Calculated properties

| Crystal | Symmetry | System | Functional | Remark | Result | experiment |
|---|---|---|---|---|---|---|
| ordered Ga0.4Al0.6N | Imm2, #44 | +6.75% shear strain between [001] and [100] | HSE06+BSE | - | refractive index at 589 nm including excitonic effects 2.288 | - |
| BaEr2NiO5 | Immm, #71 | - | PBEsol | - | volume 13.0 Å^3/atom | volume 13.54 Å³/atom (diffraction) |
| Co2Cu3In5 | P3m1, #156 | at 12 GPa | PBEsol | doubtful: the cells may be in different spin or electronic states, so their differences needn't come from the stated change | volume 15.3 Å^3/atom | - |
| MoTiSiC3 | P3m1, #156 | - | r2SCAN | - | ΔE_f 0.02 eV per atom | - |